DFT results

1. anatase hafnium oxide: PBEsol V/N 14 Å3/atom [experiment: HfO2 (P21/c): volume = 11.53 Å³/atom (diffraction)]
2. Cd<sub>4</sub>Se<sub>5</sub>Sn (I-4): r2SCAN+SOC V/N 31 Å3/atom
3. C<sub>6</sub>NbTa<sub>2</sub>Ti<sub>3</sub> (P-3m1): PBEsol V/N 10 Å3/atom
4. BaCuGe<sub>3</sub> (I4mm): r2SCAN V/N 21 Å3/atom
5. PtTiW<sub>2</sub> (Ama2): HISS V/N 15 Å3/atom
6. half-Heusler lithium zinc nitride: PBEsol V/N 10 Å3/atom [experiment: volume = 9.67 Å³/atom (diffraction)]
7. Al<sub>4</sub>AsSb<sub>3</sub> (R-3m), at 4.5 GPa: AM05 V/N 21 Å3/atom
8. C<sub>5</sub>Zr<sub>6</sub> (C2/m): r2SCAN+SOC V/N 14 Å3/atom
9. YPd6Al (P4/mmm): AM05 V/N 15 Å3/atom
10. K<sub>2</sub>SO<sub>3</sub> (potassium sulfite) (P-3m1): r2SCAN+D3(BJ) V/N 17 Å3/atom
11. AlGaO<sub>8</sub>Ta<sub>2</sub> (Cm): PBEsol V/N 12 Å3/atom
12. AlPdRhZn (Imm2): MACE-MPA-0 (machine-learned potential) V/N 14 Å3/atom
13. BiSb3SeTe5 (Pm): vdW-DF3-opt2 V/N 32 Å3/atom
14. CoCsSe<sub>2</sub> (C2/m): PET-OMat-S (machine-learned potential) V/N 24 Å3/atom
15. MoS<sub>2</sub>Se<sub>2</sub>Ta (P-6m2): rVV10 V/N 21 Å3/atom
16. Cu<sub>2</sub>PdZn<sub>4</sub> (I4/mmm): LDA V/N 14 Å3/atom
17. MgN<sub>2</sub>Zr (I4<sub>1</sub>/amd), -1% biaxial strain in the (001) plane: PBEsol V/N 11 Å3/atom
18. AgCaCsH<sub>4</sub> (I4mm): PBEsol V/N 19 Å3/atom
19. CuMg<sub>2</sub>Sc<sub>2</sub> (I4/mmm), -0.5% uniaxial strain along [100]: SevenNet-0 (machine-learned potential) V/N 21 Å3/atom
20. Li<sub>2</sub>S<sub>3</sub>SeTa<sub>2</sub> (P3m1), -0.75% uniaxial strain along [1-100]: PET-OMat-S (machine-learned potential) V/N 16 Å3/atom
21. ordered Mg0.5Zn0.5S0.25Te0.5Se0.25 (Pm, No. 6): r2SCAN V/N 27 Å3/atom
22. K<sub>2</sub>PbS<sub>3</sub>SeTh (Pm): r2SCAN V/N 29 Å3/atom
23. NbO<sub>5</sub>V (P4/nmm): PET-OMat-S+D3(BJ) (machine-learned potential) V/N 14 Å3/atom
24. LiCuH (P4/mmm): HSE06 V/N 10 Å3/atom
25. GaAl2P2As (I-4m2), +1.5% biaxial strain in the (001) plane: PET-OMAD-S (machine-learned potential) V/N 21 Å3/atom
26. Bi<sub>2</sub>S<sub>3</sub> (bismuth sulfide) (R-3c): r2SCAN V/N 28 Å3/atom [experiment: Bi2S3 (Pnma): volume = 25.36 Å³/atom (diffraction)]
27. BaCaIP (R3m): PET-OMat-S+D3(BJ) (machine-learned potential) V/N 34 Å3/atom
28. GeSi<sub>4</sub>Sn<sub>3</sub> (P2): HSE06 V/N 25 Å3/atom
29. Al<sub>4</sub>Bi<sub>3</sub>Ga<sub>2</sub>P<sub>3</sub> (P-4m2): AM05 V/N 26 Å3/atom
30. AgSO4 (P-1), -1.5% biaxial strain in the (010) plane: PET-OMAD-S (machine-learned potential) V/N 14 Å3/atom
31. CsRbTe<sub>2</sub> (Pmc2<sub>1</sub>): PBEsol V/N 40 Å3/atom
32. Ni<sub>2</sub>O<sub>4</sub>Sn (Fd-3m): rigid-ion Morse (force field) (remark: not the ground state) V/N 11 Å3/atom